Simulation summary

With HSE, we obtain for Be2 Mg2 Se1 Te3 [R3m] a formation energy of -0.81 eV/atom.
Calculations on In2 Ir1 Li1 [Fm3̄m] with GGA-PBEsol yield a resistivity at 300 K of 9.0 μΩ cm.
With WC, we obtain for tetragonal PbTiO₃ [P4mm] (+1.5% [110] uniaxial strain) a volume of 12.4 Å³/atom. In the lab, unstrained PbTiO3 (P4mm) shows a volume of 12.63 Å³/atom (diffraction).
With GGA-PBEsol, we obtain for TiN [Cmcm] (on the lattice of MoN) a resistivity at 300 K of 25.7 μΩ cm. In experiments on unstrained TiN (rock-salt, Fm-3m), the resistivity is 25 μΩ cm.